Calculated properties

Q: What does GGA-PBEsol give for TiAg₃ [I4/mmm]?
A: The formation energy per atom is 0.1 eV atom⁻¹.

Task: estimate the MACE-MPA-0 (machine-learned potential) result for CaPt₅ [P6/mmm].
Answer: formation energy per atom -0.5 eV atom⁻¹

Q: What does GGA-PBEsol give for Mg₂PI [R-3m]?
A: The formation energy per atom is -0.8 eV atom⁻¹.

Q: What does GGA-PBEsol give for Hf₃TiN₄ [P4/mmm]?
A: The formation energy per atom is -1.9 eV atom⁻¹.

Q: What does GGA-PBEsol give for InAl₃P₂As₂ [P-4m2]?
A: The formation energy per atom is -0.4 eV atom⁻¹.

Q: What does GGA-PBE give for IrCuAl₂ [P4/mmm]?
A: The formation energy per atom is -0.6 eV atom⁻¹.

Q: What does MS2 give for rhombohedral yttrium oxide fluoride [R-3m] (remark: doubtful: it includes the strain energy of another functional's geometry)?
A: The formation energy per atom is -4.0 eV atom⁻¹.
Experiment gives it a formation enthalpy of -1235 kJ/mol (powder, 298 K, oxide melt drop solution calorimetry).

Task: estimate the r²SCAN result for Hf₂TaC₂N [P3m1].
Answer: formation energy per atom -1.2 eV atom⁻¹